According to evGW@r²SCAN, tetragonal Ba₂ZrSnO₆ (barium zirconium tin oxide) (P4/mmm, no. 123) has a calculated E_g of 6.05 eV. Experimentally, BaZr0.5Sn0.5O3 (alloy, Pm-3m) has a band gap of 4.2 eV (UV-vis diffuse reflectance at room temperature).
At the PET-MAD-S 1.6 (machine-learned potential) level, pyrite-type PtN₂ (-0.8% biaxial strain in the (001) plane) shows an elastic strain energy of 2.949 meV per atom and a mean in-plane normal stress in the tension-positive convention of -6.383 GPa.
According to r²SCAN+SOC, MgZr4N5 (Immm) has an electronic DOS in a window of about ±0.2 eV centered on the Fermi energy of 0.241 states/eV per atom.
According to DD-PBE0, monoclinic benzene (C₆H₆) (P2₁/c, no. 14) (-3% biaxial strain in the (001) plane) has a calculated direct gap E_g,dir of 7.115 eV.
At the r2SCAN level, orthorhombic intermetallic Pt₂Pd₃Ni₃ (Pmmm, no. 47) (remark: doubtful; without LO-TO splitting) shows an ω_max(Γ) of 244 cm^-1.
At the r2SCAN level, TiAl3-type TaPd₃ (+1% biaxial strain in the (110) plane) shows a V/N of 15.4 Å³ per atom. As measured, unstrained TaPd3 (I4/mmm) has a volume of 15.01 Å³/atom (diffraction).
According to r2SCAN, high-temperature hexagonal BaAl₂O₄ (+2.4% uniaxial strain along [0001]) (remark: doubtful) has a hole effective mass m_h* harmonically averaged over directions of 2.029 m_0.
At the HSE06 level, monoclinic Mo2 Se1 Te7 W2 (Cm, no. 8) (+2% biaxial strain in the (100) plane) shows a calculated E_g of 0.86 eV.